Computed values

Crystal  Space group  Case  Functional  Remark  Result  experiment
MgZr3Pt2CuAl2  Amm2, No. 38  -  r²SCAN  -  density of states N(E) averaged over approximately E_F ± 0.2 eV 0.344 states/eV per atom  -
BaSrZn2Si2  P-3m1, No. 164  -  HSE06  -  volume per atom 25.6 Å3/atom  -
rock-salt TiC  -  uniaxially strained by +2% along [111]  HISS  -  theoretical E_g 0.00 eV  -
Y3Ag4InSe8  C2/m, No. 12  -  PBEsol  -  formation energy from the elements -0.87 eV atom⁻¹  -
LaCo2Si2  Fmmm, No. 69  -  r²SCAN  -  density of states N(E) averaged over approximately E_F ± 0.4 eV 0.676 states/eV per atom; frequency of the highest optical mode at Γ in the computed cell 383.8 cm-1  -
HfB  Cmcm, No. 63  in the NbB lattice  PBEsol  -  bulk resistivity at room temperature 15.6 uOhm cm  -
La3Ga2  I4/mmm, No. 139  ε_biax = +3% in the (001) plane  r2SCAN+SOC  -  density of states N(E) averaged over approximately E_F ± 0.2 eV 1.232 states/eV per atom; mean in-plane stress σ_∥ (positive = tensile) 1.046 GPa  -
rutile VO2  P42/mnm  on the lattice of CrO2  SCAN  -  net magnetic moment μ 0.33 μ_B/atom  -
InS  Pnnm, No. 58  ε_biax = -3% in the (010) plane  r²SCAN  -  lattice parameter along the a axis 4.566 Å; unit-cell parameter b 10.78 Å; lattice parameter c 3.844 Å; crystallographic density D_x 5.153 g/cm3; mean distance to the closest neighbouring atom 2.533 Å; shortest S–neighbor distance in the first coordination shell 2.533 Å  InS (orthorhombic, Pnnm): a = 4.451, b = 10.65, c = 3.946 Å (single crystal, 275 K, single-crystal X-ray diffraction, on the paper's own axes); unstrained InS (orthorhombic, Pnnm): density = 5.2 g/cm³ (298 K)
ScPdGa  P-6m2  -  PBEsol  -  elastic Debye temperature θ_D 313.1 K  -
CaCuTeF  P4/nmm  -  LAK  -  volume per atom 19.5 Å3/atom  -
BaCaC2O6  P21/m, No. 11  -  HSE06  -  volume per atom 13.5 Å3/atom  volume = 13.32 Å³/atom (diffraction)
B3Sb2P  Cmc21, No. 36  -  PBEsol  -  frequency of the highest optical mode at Γ in the computed cell 745.7 cm-1; E_mix (ref. BP and BSb, both P63mc) 35.37 meV atom⁻¹  -
FrAuSe  Cmcm, No. 63  -  PBEsol  doubtful  average electronic part of the relative permittivity 5.337; static refractive index n(0) averaged over directions 2.310  -
SiGeTe2I2  P-1, No. 2  -  rVV10  doubtful: it relaxed to a cell whose proportions differ from the given one's by over 8%  formation energy from the elements -0.28 eV atom⁻¹  -
NiAuSn2  P-3m1, No. 164  -  LDA  -  volume per atom 18.8 Å3/atom  -